Computed values

RhPdZnAl(110) slab (P4mm, #99), d_slab = 8.5 Å; DFT-HSE06; density of states within about 0.2 eV of the Fermi level 0.276 states/eV per atom
Li₂CdTl(110) slab (F4̄3m, #216), d_slab = 7.1 Å; DFT (LDA) (remark: doubtful: it includes the strain energy of another functional's geometry); surface energy 0.86 J/m²
NbCuTe2 (P21/m), (010) surface, 7.5 Å film; DFT-PBEsol; surface energy 0.72 J/m²
Cs6Na3Ir3OCl17 (P1); r2SCAN+D3(BJ); largest spin moment on one atom 0.495 μB
SrCa₂Au (Pnma, #62); DFT-HSE06; density of states within about 0.4 eV of the Fermi level 0.720 states/eV per atom
In₃Ga₅P₂As₆ (P1, #1), neutral point defect As_P (site 1 of 2), 32-atom host supercell, chemical potentials taken from the elemental phases; DFT-PBEsol; formation energy 0.13 eV
VZn₃Ga₃ (R3̄m, #166), neutral point defect Zn_V, 28 atoms/cell; MS-B86bl; density of states within about 0.4 eV of the Fermi level 0.308 states/eV per atom
ScMnPd₆ (P4/mmm, #123), point defect Ti_Mn, 1 in every 4 substituted; DFT-r2SCAN; substitution energy -1.30 eV
KYIn₂Cl₆ (R3, #146), point defect Cd_In (site 2 of 2), 1 in every 6 substituted; DFT-r2SCAN; net spin moment of the cell 1 μB; largest spin moment on one atom 0.488 μB
Sc₂PAs (R3̄m, #166), point defect N_P, 1 in every 13 substituted; DFT-HSE06; substitution energy 1.12 eV
Mo₂Si₃C₅(010) slab (Imm2, #44), d_slab = 15.3 Å; DFT-r2SCAN; density of states within about 0.2 eV of the Fermi level 0.484 states/eV per atom
GaAl₂N₃ (P31m, #157), neutral point defect Vac_Al (site 2 of 2), 36 atoms/cell; r2SCAN+D4; computed widest gap near the Fermi level 2.362 eV; computed gap between filled and empty levels 0.314 eV; vs lab value: GaAl2N3 (alloy, P63mc): band gap 4.87 eV (film, optical transmittance and reflectance)
Zr₆NbMoC₈ (C2/m, #12), point defect P_C (site 2 of 4), 1 in every 24 substituted; DFT-r2SCAN; lattice constant a 5.711 Å; lattice constant b 3.299 Å; mean distance from the doped site to its 6 nearest neighbours 2.494 Å
TiMoSe₄ (Cm, #8), neutral point defect Se_Mo, 36-atom host supercell, chemical potentials taken from the elemental phases; PET-MAD-S 1.6 (machine-learned potential) (remark: doubtful: it includes the strain energy of another functional's geometry); formation energy 3.83 eV
LiNbO3-type MgSnO₃(112̄0) slab, d_slab = 5.3 Å; TASK; computed smallest direct gap 2.891 eV
Pt₅InBi (P4/mmm, #123), neutral point defect Pt_Bi, 28-atom host supercell, chemical potentials taken from the elemental phases; DFT-r2SCAN; formation energy 1.12 eV